Calculated properties

La₂ZrN₂S₂ [P-6m2, #187] / r2SCAN / average volume per atom: 20.6 A^3/atom
NiAu [R-3m] / RPBE / density of states within about 0.2 eV of the Fermi energy: 1.264 states/eV per atom / average band velocity magnitude at EF: 2.943 10⁵ m/s / spin polarization near the Fermi level: -68.35 % / largest local spin magnetic moment μ_spin: 0.489 μ_B
open-framework Si (Si24) / PBE (remark: doubtful) / elastic Debye temperature θD: 568.4 K; vs experiment: Si (Fd-3m): Debye temperature = 647 K (calorimetric, low-temperature limit, T to 0 K)
PdNiGe₂ [Pmc2₁, #26] / LDA / computed energy gap: 0.00 eV
ThPt₂Si₂ [P4/nmm, #129], under biaxial strain of -3% in the (001) plane, other dimensions fixed / r2SCAN / mean distance to the closest neighbouring atom: 2.557 Å / shortest Th–neighbor distance in the first coordination shell: 3.149 Å / maximum distance from Th to its first-shell neighbors: 3.761 Å
ordered Ta₀.₄Nb₀.₆N [C2/m, #12], at 8 gigapascals / r2SCAN / maximum distance from N to its first-shell neighbors: 2.247 Å / ΔV/V0: -2.337 %
NiCu₈Sb₃ [I-4m2, #119], -1% uniaxial deformation along [001] / PBEsol / density of states within about 0.4 eV of the Fermi energy: 0.370 states/eV per atom / strain energy per atom: 0.525 meV/atom / stress along the uniaxial loading direction (positive for tension): -0.996 GPa
GaAlN2 [P3m1], P3m1 order with 17% unlike pairs / PBEsol / total energy with respect to the P3m1 configuration with 33% unlike-atom pairs: -1.068 meV/atom
MnFePt₃Ni₃ [P-4m2, #115], +1.5% equibiaxial strain in (001) / PBE / net magnetization: 1.25 μB per atom
Pb₅C₃Ge₂ [R3m, #160], at 2 gigapascals / PBE / average volume per atom: 23.0 A^3/atom
scheelite ThGeO₄, -0.75% equibiaxial strain in (001) / PBEsol / average volume per atom: 12.5 A^3/atom; vs experiment: unstrained ThGeO4 (I41/amd): volume = 14.24 Å³/atom (diffraction)
ordered Si₀.₅Ge₀.₅ [R3m, #160], with the lattice vectors of SiSn / PBE / mean distance to the closest neighbouring atom: 2.600 Å / ⟨d⟩ from the Ge site to its 4 NNs: 2.648 Å